CsLi$_3$S$_2$ (P$\bar{3}$m1), (0001) in-plane biaxial strain of -1%; PW91; V/N: 33.6 Å^3/atom
FePtNi$_6$ (Fm$\bar{3}$m); WC; electronic DOS in a window of about ±0.2 eV centered on the Fermi energy: 1.116 states/eV per atom; spin polarization ratio near the Fermi energy: -69.41 %; largest single-site spin moment (m$_{max}$): 3.046 μB
HfPtS$_2$Se$_2$ (P2/m); MACE-MPA-0+D3(BJ) (machine-learned potential); formation enthalpy: -0.89 eV atom⁻¹
Pb$_2$ZrTiO$_6$ (Pmm2); DFT-LDA; formation enthalpy: -2.65 eV atom⁻¹
K$_2$Al$_2$SSe$_3$ (P3m1); PET-OMAD-S+D3(BJ) (machine-learned potential) (remark: without LO-TO splitting); highest-frequency Γ mode without LO–TO splitting: 638 cm^-1
Mn5Si3-type Zr$_5$Si$_3$ (P6$_3$/mcm); DFT (PBE); density ρ: 5.802 g/cm^3; mean nearest-neighbor separation: 2.751 angstrom; lattice parameter a: 7.999 angstrom; c: 5.582 angstrom; mean radius of the first coordination shell around the zirconium site: 3.128 angstrom [experiment: density 5.9 g/cm³, a = 7.89, c = 5.55 Å]
GaAl2N3 (C222), +3% biaxial strain in the (100) plane; r2SCAN meta-GGA; V/N: 11.0 Å^3/atom
ordered Ba0.5Sr0.5TiO3 (P4/mmm, tetragonal), on the lattice of BaSrHf2O6; r2SCAN meta-GGA; calculated band-gap energy: 1.90 eV [experiment: Ba0.5Sr0.5TiO3 (alloy, Pm-3m): optical gap 3.96 eV (film)]
Al$_3$As$_2$Sb (P3m1), uniaxial [0001] strain of +0.75%; PET-MAD-S 1.6 (machine-learned potential); wavenumber of the lowest-lying optical phonon at the Brillouin zone centre (negative if imaginary): 56.22 cm^-1
Ga8P3As3Sb2 (Pm), +1.8% shear strain between [001] and [010]; r2SCAN meta-GGA; mean nearest-neighbor separation: 2.422 angstrom; shortest Sb nearest-neighbour distance: 2.562 angstrom; distance from antimony to the furthest atom in its first coordination sphere: 2.622 angstrom
VZrSe$_4$, two-dimensional crystal; HSE06 hybrid DFT; magnetic moment: 0.20 μB per atom
Cu$_2$AuGa (Fm$\bar{3}$m); PET-OMat-S (machine-learned potential) (remark: without LO-TO splitting); highest-frequency Γ mode without LO–TO splitting: 169 cm^-1
CdSnGe$_2$O$_7$ (C2), uniaxial [100] strain of -1%; r2SCAN meta-GGA; lattice parameter a: 6.843 angstrom; unit cell dimension b: 8.699 angstrom; c: 4.883 angstrom; density ρ: 5.705 g/cm^3; mean nearest-neighbor separation: 1.817 angstrom; shortest O nearest-neighbour distance: 1.741 angstrom
Sc$_2$Ge$_2$Te$_5$ (P$\bar{3}$m1); HSE06 hybrid DFT; calculated band-gap energy: 1.02 eV
Ta$_3$VS$_{10}$ (Amm2); DFT (PBEsol) (remark: doubtful); electron effective mass m*: 2.16 mₑ
AgCu4As3S4 (Pm); PBE+D3(BJ); electronic DOS in a window of about ±0.4 eV centered on the Fermi energy: 0.325 states/eV per atom
NaMgBO$_3$ (C2/c); r²SCAN+D3(BJ)-ATM; formation enthalpy: -2.65 eV atom⁻¹
KAsO$_2$ (Pbcm), (100) in-plane biaxial strain of -1%; DFT (PBE); calculated band-gap energy: 3.69 eV
SnSiO$_4$ (F$\bar{4}$3m); DFT (PBE); density ρ: 2.550 g/cm^3; mean nearest-neighbor separation: 1.678 angstrom
Hf8C5 (R-3m), on the lattice of Ti8C5; WC; electronic DOS in a window of about ±0.4 eV centered on the Fermi energy: 0.364 states/eV per atom
HfTi$_2$NbN$_4$ (Pmm2); WC; calculated band-gap energy: 0.00 eV
SrNi$_2$As$_2$ (I4/mmm), (001) in-plane biaxial strain of -2.4%; DFT (PBE); perpendicular strain ε$_⊥$ along the (001) normal: 4.443 %
TaMoS$_2$Se$_2$ (P$\bar{6}$m2); PBE+D3(BJ); lattice parameter a: 3.289 angstrom; c: 12.31 angstrom; density ρ: 7.183 g/cm^3; mean nearest-neighbor separation: 2.496 angstrom
cubic TiO$_2$ (Fm$\bar{3}$m); r2SCAN meta-GGA; calculated band-gap energy: 1.48 eV [experiment: TiO2 (TiO2(B)): band gap 3.0 eV (n-type)]
GeInSbTe$_4$, two-dimensional crystal; DFT (PBEsol); formation enthalpy: -0.12 eV atom⁻¹
MgSnSe$_2$ (Pmn2$_1$); DFT (PBEsol) (remark: doubtful: the cell's symmetry or starting geometry may have kept it from a lower structure); V/N: 28.6 Å^3/atom
ScSbGe2Te2 (P4mm); DFT (PBEsol); V/N: 23.1 Å^3/atom
Mg$_2$Cd$_2$Se$_3$Te (P3m1), (0001) in-plane biaxial strain of +3.6%; SevenNet-0+D3(BJ) (machine-learned potential) (remark: without LO-TO splitting); highest-frequency Γ mode without LO–TO splitting: 279 cm^-1
Ta2O5 (I4/mmm); revTPSS; calculated direct gap E$_g$,dir: 1.713 eV [experiment: Ta2O5 (Amm2): band gap 4.0 eV (powder, diffuse reflectance)]
Cr$_2$Au (I4/mmm); DFT (PBEsol) (remark: doubtful); electronic DOS in a window of about ±0.2 eV centered on the Fermi energy: 1.181 states/eV per atom; mean Fermi velocity ⟨v$_F$⟩: 2.595 10⁵ m/s
K$_3$Cl$_2$Br (I4/mmm), uniaxial [110] strain of +3%; PBE+D3(BJ) (remark: without LO-TO splitting); highest-frequency Γ mode without LO–TO splitting: 155 cm^-1
W$_3$Mo$_2$ (C2/m), (001)-plane biaxial strain: +1.6%, cell clamped out of plane; r2SCAN meta-GGA; mean nearest-neighbor separation: 2.761 angstrom; shortest W nearest-neighbour distance: 2.761 angstrom; distance from tungsten to the furthest atom in its first coordination sphere: 2.781 angstrom